According to hybrid DFT (HSE06), La<sub>3</sub>NbO<sub>7</sub> [Cmcm, #63] has a cell volume per atom of 14.9 A^3/atom. As measured, it has a volume of 15.01 Å³/atom (diffraction).

At the BEEF-vdW level, La3Ni2O6 [I4/mmm] (at 4 GPa) shows a cell volume per atom of 13.8 A^3/atom. Measurements on La3Ni2O6 (I4/mmm) at ambient pressure find a volume of 13.83 Å³/atom (298 K, diffraction).

According to DFT (PBEsol), Co<sub>2</sub>FeSi [Pm-3m, #221] has a cell volume per atom of 10.6 A^3/atom.

According to DFT (r2SCAN), pyrochlore Bi<sub>2</sub>Sn<sub>2</sub>O<sub>7</sub> (-1% biaxial strain in the (110) plane) has a cell volume per atom of 13.5 A^3/atom.